First-principles data

| formula | symmetry | functional | calculated E$_{g}$ [eV] | measured |
|---|---|---|---|---|
| Mg$_{7}$TiV$_{8}$O$_{16}$ | P-1 | HSE06 | 2.21 | - |
| Ba$_{2}$Lu$_{2}$O$_{5}$ | Pbam | DD-r²SCANH with spin-orbit coupling | 5.34 | - |
| Cu$_{2}$Ga$_{2}$Te$_{3}$S | C2 | r²SCAN+rVV10 | 0.79 | - |
| NaBa$_{8}$Zn$_{7}$As$_{8}$F$_{8}$ | I-4m2 | r²SCANh | 0.00 | - |
| Cu2BeSnTe4 | I-4 | HSE06 | 0.76 | - |
| AlSiCN | P3m1 | evGW0 | 5.03 | - |
| ZnAlAsS | R3m | r²SCAN | 1.82 | - |
| CaIn$_{2}$O$_{4}$ | Fd-3m | G0W0 with spin-orbit coupling | 4.10 | CaIn2O4 (orthorhombic, Pnma): band gap = 3.88 eV (powder, diffuse reflectance) |
| CaZn$_{7}$O$_{8}$ | P3m1 | r²SCAN+rVV10 | 1.51 | - |
| Cs8PbMg3(SeO4)8·24H2O | P-1 | HSE06 | 5.52 | - |
| KCdBr$_{3}$ | C2/c | HSE06 | 2.66 | - |
| Ba$_{24}$MnSi$_{7}$O$_{40}$ | I-4m2 | r²SCAN0 | 4.14 | - |
| CaGa2Te4 | Cccm | HSE06 | 1.01 | - |
| Zn$_{2}$Mo$_{3}$O$_{8}$ | P6$_{3}$mc | HSE06 | 3.00 | band gap = 1.9 eV |
| Li2PbSiO4 | P3121 | HSE06 | 4.15 | - |
| Rh$_{2}$Ge$_{3}$ | P6$_{3}$/mmc | r²SCAN | 0.00 | - |